First-principles data

PET-OMat-S (machine-learned potential) run on cubic LiZn in Pm3̄m finished: isotropic shear modulus μ (Hill approximation) = 18.12 GPa, E_Hill = 46.37 GPa, energy relative to the Fd3̄m phase = 58.41 meV/atom, Poisson's ratio (Hill) = 0.280
PET-MAD-S 1.6 (machine-learned potential) run on Ti3B2Si in P63/mmc finished: isotropic shear modulus μ (Hill approximation) = 71.15 GPa, E_Hill = 184.2 GPa, elastic stiffness c11 = 206.5 GPa, elastic stiffness c12 = 105.6 GPa, elastic stiffness c13 = 127.7 GPa, elastic stiffness c33 = 213.0 GPa
GFN1-xTB (tight binding) run on GaP, on the lattice of InP finished: isotropic shear modulus μ (Hill approximation) = 28.06 GPa, E_Hill = 64.04 GPa, elastic stiffness c11 = 62.75 GPa, elastic stiffness c12 = 13.25 GPa, elastic stiffness c44 = 30.51 GPa, Poisson's ratio (Hill) = 0.141; vs experiment: unstrained GaP (zincblende, F-43m): shear modulus = 58 GPa (isotropic polycrystal average), Young's modulus = 142.9 GPa (isotropic polycrystal average), Poisson's ratio = 0.307
SevenNet-l3i5 (machine-learned potential) run on zinc-blende SnC in F-43m finished: isotropic shear modulus μ (Hill approximation) = 66.04 GPa, E_Hill = 169.3 GPa, elastic stiffness c11 = 182.5 GPa, elastic stiffness c12 = 103.0 GPa, elastic stiffness c44 = 92.80 GPa, Poisson's ratio (Hill) = 0.282
MACE-MPA-0 (machine-learned potential) run on cubic Cs₂TeCl₆ in Fm3̄m finished: isotropic shear modulus μ (Hill approximation) = 5.37 GPa, E_Hill = 13.23 GPa, elastic stiffness c11 = 16.13 GPa, elastic stiffness c12 = 4.30 GPa, elastic stiffness c44 = 5.03 GPa, Poisson's ratio (Hill) = 0.233
EAM (force field) run on MoNi2Al in Fm-3m finished: isotropic shear modulus μ (Hill approximation) = 41.47 GPa, E_Hill = 112.1 GPa, elastic stiffness c11 = 151.8 GPa, elastic stiffness c12 = 113.8 GPa, elastic stiffness c44 = 69.32 GPa, Poisson's ratio (Hill) = 0.352
WC run on α-Sn in Fd3̄m finished: isotropic shear modulus μ (Hill approximation) = 21.90 GPa, E_Hill = 56.09 GPa, elastic stiffness c11 = 63.15 GPa, elastic stiffness c12 = 32.35 GPa, elastic stiffness c44 = 27.73 GPa, Poisson's ratio (Hill) = 0.281; vs experiment: C11 = 69.1 GPa (α (diamond cubic)), C12 = 29.3 GPa (gray tin), C44 = 32 GPa (inelastic neutron scattering data); Sn (I41/amd): shear modulus = 17.2 GPa; Sn (body-centred tetragonal, I41/amd): Young's modulus = 55 GPa; Sn (tetragonal, I41/amd): Poisson's ratio = 0.33 (298 K)
PET-OMat-S (machine-learned potential) run on rhombohedral PtNi₂Cu₄ in R3m finished: isotropic shear modulus μ (Hill approximation) = 70.37 GPa, E_Hill = 186.1 GPa, elastic stiffness c11 = 304.0 GPa, elastic stiffness c12 = 121.4 GPa, elastic stiffness c13 = 108.8 GPa, elastic stiffness c33 = 287.1 GPa
MACE-MPA-0 (machine-learned potential) run on rhombohedral CuTaO₃ in R3̄c finished: isotropic shear modulus μ (Hill approximation) = 71.91 GPa, E_Hill = 193.2 GPa, Γ-point frequency of the computational cell's topmost phonon branch = 809.2 cm⁻¹, Poisson's ratio (Hill) = 0.343, longitudinal wave velocity of the polycrystalline aggregate = 5.942 km/s, polycrystalline transverse sound velocity = 2.903 km/s
PET-OMat-S (machine-learned potential) run on trigonal Cu₂AsBr in P3m1 finished: isotropic shear modulus μ (Hill approximation) = 10.01 GPa, E_Hill = 28.18 GPa, elastic stiffness c11 = 54.53 GPa, elastic stiffness c12 = 38.88 GPa, elastic stiffness c13 = 48.00 GPa, elastic stiffness c33 = 120.4 GPa
MACE-MPA-0 (machine-learned potential) run on tetragonal HfZrNbN₃ in I4mm finished: isotropic shear modulus μ (Hill approximation) = 114.4 GPa, E_Hill = 302.1 GPa, elastic stiffness c11 = 454.2 GPa, elastic stiffness c12 = 259.4 GPa, elastic stiffness c13 = 162.8 GPa, elastic stiffness c33 = 452.7 GPa
SevenNet-0 (machine-learned potential) run on CdPbSi2O7 in C2 finished: isotropic shear modulus μ (Hill approximation) = 44.39 GPa, E_Hill = 118.3 GPa, Poisson's ratio (Hill) = 0.333, longitudinal wave velocity of the polycrystalline aggregate = 5.604 km/s, polycrystalline transverse sound velocity = 2.806 km/s, Debye characteristic temperature from elastic data = 397.9 K
MACE-MPA-0 (machine-learned potential) run on monoclinic GaAl₅PAs₅ in Cm finished: isotropic shear modulus μ (Hill approximation) = 36.53 GPa, E_Hill = 95.59 GPa, Poisson's ratio (Hill) = 0.308, Vickers hardness (empirical model) = 5.516 GPa, longitudinal wave velocity of the polycrystalline aggregate = 5.985 km/s, polycrystalline transverse sound velocity = 3.150 km/s
r2SCAN meta-GGA run on trigonal Bi₂InN₃ in P3̄m1 (remark: doubtful) finished: isotropic shear modulus μ (Hill approximation) = 60.67 GPa, E_Hill = 160.1 GPa, elastic stiffness c11 = 229.5 GPa, elastic stiffness c12 = 111.2 GPa, elastic stiffness c13 = 98.88 GPa, elastic stiffness c33 = 254.1 GPa
PET-OMat-S (machine-learned potential) run on orthorhombic NbCoCu in Imma finished: isotropic shear modulus μ (Hill approximation) = 76.25 GPa, E_Hill = 200.3 GPa, Poisson's ratio (Hill) = 0.314, longitudinal wave velocity of the polycrystalline aggregate = 5.596 km/s, polycrystalline transverse sound velocity = 2.917 km/s, Debye characteristic temperature from elastic data = 410.1 K
SevenNet-0 (machine-learned potential) run on tetragonal ZrO₂ in P4₂/nmc finished: isotropic shear modulus μ (Hill approximation) = 39.08 GPa, E_Hill = 108.0 GPa, elastic stiffness c11 = 318.3 GPa, elastic stiffness c12 = 202.5 GPa, elastic stiffness c13 = 51.51 GPa, elastic stiffness c33 = 209.3 GPa; vs experiment: Young's modulus = 205 GPa (298 K, partially stabilised with 3 mol% Y2O3); ZrO2 (baddeleyite, P21/c): shear modulus = 97 GPa
r²SCAN+rVV10 run on wurtzite SiGe in P63mc finished: isotropic shear modulus μ (Hill approximation) = 63.55 GPa, E_Hill = 153.1 GPa, energy relative to the Imm2 phase = 19.37 meV/atom, Poisson's ratio (Hill) = 0.205, Vickers hardness (empirical model) = 9.596 GPa
DFT-LDA run on cubic PbTiO₃ finished: isotropic shear modulus μ (Hill approximation) = 105.6 GPa, E_Hill = 270.6 GPa, elastic stiffness c11 = 347.8 GPa, elastic stiffness c12 = 135.3 GPa, elastic stiffness c44 = 105.2 GPa; vs experiment: C11 = 234 GPa (cubic paraelectric, 783 K), C44 = 62 GPa (cubic paraelectric, 783 K); PbTiO3 (P4mm): Young's modulus = 81 GPa (298 K)
PET-OMAD-S+D3(BJ) (machine-learned potential) run on hexagonal ordered InSe₀.₅S₀.₅ in P6̄m2 finished: isotropic shear modulus μ (Hill approximation) = 18.45 GPa, E_Hill = 47.67 GPa, elastic stiffness c11 = 73.65 GPa, elastic stiffness c12 = 30.84 GPa, elastic stiffness c13 = 19.25 GPa, elastic stiffness c33 = 61.47 GPa
MACE-MPA-0 (machine-learned potential) run on Be2TaVC2 in P-6m2 finished: isotropic shear modulus μ (Hill approximation) = 215.4 GPa, E_Hill = 521.6 GPa, elastic stiffness c11 = 660.6 GPa, elastic stiffness c12 = 223.5 GPa, elastic stiffness c13 = 153.0 GPa, elastic stiffness c33 = 415.1 GPa
MACE-MPA-0 (machine-learned potential) run on tetragonal Sc₂Ga₂As₃N in I4/mmm finished: isotropic shear modulus μ (Hill approximation) = 43.63 GPa, E_Hill = 113.0 GPa, elastic stiffness c11 = 171.3 GPa, elastic stiffness c12 = 58.03 GPa, elastic stiffness c13 = 50.63 GPa, elastic stiffness c33 = 168.5 GPa
DFT (PBEsol) run on Mg4ZrSnO8 in F-43m finished: isotropic shear modulus μ (Hill approximation) = 63.40 GPa, E_Hill = 166.9 GPa, elastic stiffness c11 = 202.5 GPa, elastic stiffness c12 = 125.9 GPa, elastic stiffness c44 = 88.87 GPa
r2SCAN meta-GGA run on hexagonal HgS in P6₃mc, started as P63mc (form 2) finished: isotropic shear modulus μ (Hill approximation) = 14.50 GPa, E_Hill = 40.16 GPa, elastic stiffness c11 = 79.24 GPa, elastic stiffness c12 = 52.06 GPa, elastic stiffness c13 = 43.09 GPa, elastic stiffness c33 = 88.57 GPa
MACE-MPA-0 (machine-learned potential) run on Cu2SiO4 in I41/amd (remark: doubtful: it relaxed to a cell whose proportions differ from the given one's by over 8%) finished: isotropic shear modulus μ (Hill approximation) = 38.44 GPa, E_Hill = 100.7 GPa, elastic stiffness c11 = 283.2 GPa, elastic stiffness c12 = 128.1 GPa, elastic stiffness c13 = 70.64 GPa, elastic stiffness c33 = 51.53 GPa